We ran r²SCAN+rVV10 on a neutral vacant Zr site (14-fold site) in Zr$_6$MnIn$_2$ (P-62m, hexagonal) (27-atom cell, from the pure elements) and found that its defect formation enthalpy ΔH$_f$ is 3.12 eV.
We ran r2SCAN on a Re-for-Cu substitution (site 2 of 2) in kesterite-type Cu$_2$ZnSnS$_4$ (1 in 8) and found that its unit cell dimension a is 5.511 Å, its c-axis length is 10.71 Å, its avg. dopant–NN distance (4 neighbors) is 2.232 Å and its relative change in mean atomic volume is 2.542 %.
We ran HSEsol on the (11-20) facet of YNi$_2$CuGa$_4$ (R-3m, rhombohedral) (10.1 Å film) (remark: doubtful: it includes the strain energy of another functional's geometry) and found that its surface energy is 1.41 J m⁻².
When the (100) facet of RuPS (P2$_1$/c, monoclinic) (5.3 Å film) is calculated with rev-vdW-DF2 (remark: doubtful: the gap is so narrow that the bands may be crossed or inverted), the calculated energy gap is 0.06 eV.
When HfTiInAl (I4/mmm, tetragonal) is calculated with LDA, the density of electronic states g(E) within roughly 0.4 eV on either side of the Fermi level is 0.754 states/eV per atom.
When the (100) facet of Tl$_2$CdGeS$_4$ (I-42m, tetragonal) (3.8 Å film) is calculated with LDA, the calculated energy gap is 0.88 eV.
We ran HSE06 on the (100) surface of BaZnO2 (Pna21) (12.6 Å film) and found that its E$_{vac}$ − E$_{VBM}$ is 3.66 eV.
We ran r2SCAN on Pd$_{13}$Ni$_2$ (P-1, triclinic) and found that its magnetic moment per atom is 0.46 Bohr magnetons per atom.
We ran SevenNet-l3i5 (machine-learned potential) on the (10-10) surface of RuB (P63/mmc) (4.9 Å film) and found that its surface energy is 2.07 J m⁻².
We ran PBEsol on the (100) facet of Pb$_4$SnSSe$_4$ (I4/m, tetragonal) (9.5 Å film) and found that its calculated energy gap is 0.70 eV.
When the (001) facet of La$_2$Pd$_2$Au$_3$ (C2/m, monoclinic) (13.4 Å film) is calculated with HSE06, the density of electronic states g(E) within roughly 0.2 eV on either side of the Fermi level is 0.410 states/eV per atom.
We ran PBEsol on the (110) facet of V$_2$Pd$_5$ (C2/c, monoclinic) (8.7 Å film) and found that its vacuum work function is 4.63 eV.
When ScTeI (P3m1, trigonal) is calculated with rVV10, the calculated E$_g$ (direct) is 1.624 eV.
When the (0001) facet of Rh$_2$Pt (P-3m1, trigonal) (19.9 Å film) is calculated with WC, the calculated energy gap is 0.00 eV.
When CsRb$_2$Mg$_{12}$As$_9$ (Cmmm, orthorhombic) is calculated with SCAN (remark: doubtful: it includes the strain energy of another functional's geometry), the E$_f$ is -0.78 eV per atom.
When the (110) surface of Hf2FeIn (P4/mmm) (8.6 Å film) is calculated with WC, the density of electronic states g(E) within roughly 0.2 eV on either side of the Fermi level is 0.892 states/eV per atom.
When a neutral vacant Ga site (site 2 of 3) in Ba$_2$Pt$_3$PdGa$_4$ (C222, orthorhombic) (30-atom cell, from the pure elements) is calculated with WC (remark: doubtful: it includes the strain energy of another functional's geometry), the defect formation enthalpy ΔH$_f$ is 1.77 eV.
When InSnSb (P63mc) is calculated with SOGGA (remark: doubtful: it includes the strain energy of another functional's geometry), the E$_f$ is -0.01 eV per atom.
We ran PBEsol on Hf$_2$Pt$_3$Ni$_3$ (Pmmm, orthorhombic) (remark: doubtful: the average over energy may be far from the value at the Fermi level itself, and can even change the other way) and found that its density of electronic states g(E) within roughly 0.4 eV on either side of the Fermi level is 0.256 states/eV per atom.
When a Si-for-In substitution (site 1 of 3) in ScInN$_2$ (Pm, monoclinic) (1 in 6) is calculated with r2SCAN, the unit cell dimension a is 5.587 Å, the lattice constant b is 3.217 Å, the c-axis length is 7.866 Å, the avg. dopant–NN distance (6 neighbors) is 2.101 Å and the relative change in mean atomic volume is -2.460 %.
We ran PET-OMat-S (machine-learned potential) on Ni5PdAgBi (Amm2) and found that its average volume per atom is 13.8 Å³/atom.
When Cu substituting for Au in Mg3Au (P63cm) (1 in 6) is calculated with TM (remark: doubtful: it includes the strain energy of another functional's geometry), the substitution energy is 1.31 eV.
We ran r2SCAN on Cl substituting for Se (site 4 of 4) in BaHgSe2 (Pmc21) (1 in 16) and found that its calculated largest energy gap near the Fermi level is 0.242 eV and its calculated gap between the highest occupied and lowest unoccupied levels is 0.000 eV. In experiments on undoped BaHgSe2 (Pmc21), the band gap is 1.56 eV (optical diffuse reflectance spectroscopy).
When a neutral vacant Si site in RuPd$_5$GeSi$_2$ (Amm2, orthorhombic) (36-atom cell) is calculated with r2SCAN, the density of electronic states g(E) within roughly 0.4 eV on either side of the Fermi level is 0.467 states/eV per atom.